Computed values

| crystal | symmetry | system | theory | remark | mean atomic volume [Å^3/atom] | experimental value |
|---|---|---|---|---|---|---|
| Gd3Pb7 | Cmmm | - | r2SCAN | - | 28.8 | - |
| tetragonal Sr₂TeSe | P4/mmm | - | LDA | - | 28.6 | - |
| CoPt5Zn4 | P4/mmm | -0.5% biaxial strain in the (001) plane | PBEsol | - | 13.7 | - |
| double perovskite TaAlSr₂O₆ | Fm3̄m | +2% uniaxial strain along [110] | SevenNet-l3i5 (machine-learned potential) | - | 12.3 | - |
| trigonal Zn₂MgO₃ | P3̄m1 | - | r2SCAN | - | 9.6 | - |
| orthorhombic NiCuO₂ | Pmmm | -1% uniaxial strain along [010] | r2SCAN | - | 10.1 | - |
| monoclinic tetrathiafulvalene (C₆H₄S₄) | - | at 1.5 GPa | rVV10 | - | 12.6 | C6H4S4 (P21/c) at ambient pressure: volume 13.85 Å³/atom (98 K, diffraction) |
| La3LuBiSb3 | Amm2 | - | PET-OMAD-S (machine-learned potential) | doubtful: it relaxed to a cell whose proportions differ from the given one's by over 8% | 32.9 | - |
| tetragonal CrMn₈ | I4/mmm | - | PET-OMat-S (machine-learned potential) | - | 11.2 | - |
| orthorhombic Al₅Ni₂RhCo₂ | Amm2 | - | PET-OMat-S (machine-learned potential) | - | 12.2 | - |
| hexagonal In₂SbAs | P6̄m2 | - | SevenNet-l3i5 (machine-learned potential) | - | 26.9 | - |
| tetragonal RhCrMo₂N | P4/mmm | - | MACE-MPA-0 (machine-learned potential) | - | 12.9 | - |